TaOSe (Cmmm) was studied in SevenNet-0 (machine-learned potential), where its bulk modulus equals 145 GPa. Within rev-vdW-DF2, tetragonal SbMnO3 (I4mm, tetragonal) is found to have a crystal density of 6.059 g cm⁻³, a mean NN distance of 1.985 Å, a lattice parameter along the a axis of 5.161 Å, a c of 9.246 Å and an average nearest-neighbor distance at the 5-coordinate Mn site of 1.921 Å. KBiHf2O6 (P4/mmm) was studied in GGA-PBE, where its ΔEf equals -2.6 eV/atom. orthorhombic Ba4SrZr5O15 (Cmmm, orthorhombic) was studied in MACE-MPA-0 (machine-learned potential), where its mean atomic volume equals 15 Å³/atom. trigonal TaSiC2 (P3m1, trigonal) ((0001) plane strained biaxially by -1%) was studied in GGA-PBE, where its DOS near EF (about ±0.4 eV) equals 0.350 states/eV per atom, its E(ε) − E(0) equals 3.375 meV per atom and its average in-plane normal stress (+ tensile, − compressive) equals -4.256 GPa. Within GGA-PBE, VTaC2 (P-6) (+2.4% biaxial strain in the (11-20) plane, other dimensions held) is found to have an E(ε) − E(0) of 22.22 meV per atom and an average in-plane normal stress (+ tensile, − compressive) of 12.88 GPa. A nanosheet of SnSSe was studied in r²SCAN (remark: doubtful), where its electron affinity (EA) equals 5.1 eV. Within MACE-MPA-0 (machine-learned potential), rhombohedral chromia (R-3c, rhombohedral) ([0001] axis strained uniaxially by -2.25%) is found to have an E(ε) − E(0) of 3.690 meV per atom and a uniaxial stress σ (positive in tension) of -5.232 GPa. tetragonal HfSn3O6 (P4/mmm, tetragonal) (at 6 gigapascals) was studied in GGA-PBEsol, where its relative change in volume ΔV/V0 equals -3.162 %. As measured, PbS (Fm-3m) has a longitudinal speed of sound of 3.77 km/s (galena, mean value for mineral), a transverse speed of sound of 1.9 km/s (300 K, ultrasonic pulse-echo) and a Debye temperature of 225 K (cubic NaCl, calorimetric, 3-D Debye fit to heat capacity, 50 K to room temperature). Within DFT-LDA, galena (PbS) (Fm-3m) is found to have a polycrystalline longitudinal sound velocity of 3.679 km/s, a S-wave velocity of the polycrystalline material of 2.060 km/s and a Debye temperature from elastic wave velocities of 235.1 K. Experiment gives CoO (Fm-3m) a volume of 9.68 Å³/atom (diffraction). Within MACE-MPA-0 (machine-learned potential), orthorhombic cobalt(II) oxide (Cmc2_1, orthorhombic) (remark: doubtful: it relaxed to a cell whose proportions differ from the given one's by over 8%) is found to have a mean atomic volume of 12 Å³/atom. Within optB88-vdW, InGa2AlSb4 (R3m) (-3% biaxial strain in the (0001) plane) is found to have a calculated band gap Eg of 0.0 eV. Experiment gives YNbO4 (C2/c) a band gap of 4.55 eV (monoclinic fergusonite, powder, UV-vis diffuse reflectance). fergusonite yttrium niobate (C2/c, monoclinic) was studied in WC, where its calculated band gap Eg equals 3.6 eV. rhombohedral Al2NP (R3m, rhombohedral) was studied in r²SCAN, where its lattice parameter along the a axis equals 3.458 Å, its c equals 17.35 Å, its crystal density equals 2.743 g cm⁻³, its mean NN distance equals 2.025 Å, its shortest P–neighbor distance in the first coordination shell equals 2.244 Å and its maximum distance from P to its first-shell neighbors equals 2.337 Å. Within GGA-PBEsol, a nanosheet of GeSc2Te4 (+1.6% uniaxial strain along the shortest lattice vector) is found to have an electron affinity (EA) of 4.6 eV. Within PET-OMAD-S (machine-learned potential), orthorhombic WMo2Si6 (C222, orthorhombic) ([010] axis strained uniaxially by -4.5%) (remark: without LO-TO splitting) is found to have a highest phonon wavenumber at q = 0 (without LO–TO splitting) of 447 1/cm. When SnO2 (P42/mnm) is measured, the volume is 11.97 Å³/atom (diffraction). fluorite-type tin dioxide was studied in GGA-PBEsol, where its mean atomic volume equals 11 Å³/atom. Within GGA-PBEsol, rhombohedral InGa4P4Sb (R3m, rhombohedral) ([0001] axis strained uniaxially by +1%) is found to have a mean atomic volume of 23 Å³/atom. A nanosheet of BiSbTe3 was studied in GGA-PBEsol (remark: without LO-TO splitting), where its highest phonon wavenumber at q = 0 (without LO–TO splitting) equals 170 1/cm. layered perovskite Sr2MoO4 (I4/mmm, tetragonal) (under +2.25% shear between [001] and [100]) was studied in GGA-PBEsol, where its DOS near EF (about ±0.2 eV) equals 0.355 states/eV per atom, its E(ε) − E(0) equals 1.328 meV per atom and its shear stress equals 1.366 GPa. trigonal Co5PdNi4 (P3m1, trigonal) was studied in EAM (force field), where its mean atomic volume equals 12 Å³/atom. Within PBE+D3, rhombohedral cesium germanium bromide (R3m, rhombohedral) (using the CsGeCl3 cell parameters) (remark: doubtful: the gap is so narrow that the bands may be inverted) is found to have a harmonic average of the effective mass of holes over crystal directions of 0.024 m0. wurtzite gallium arsenide ((0001) plane strained biaxially by +0.75%) was studied in RPBE, where its E(ε) − E(0) equals 0.968 meV per atom and its average in-plane normal stress (+ tensile, − compressive) equals 0.984 GPa. Within SevenNet-0+D3(BJ) (machine-learned potential), rhombohedral MgBi2TiO6 (R-3, rhombohedral) ((0001) plane strained biaxially by +1.5%) is found to have an E(ε) − E(0) of 4.438 meV per atom and an average in-plane normal stress (+ tensile, − compressive) of 3.736 GPa.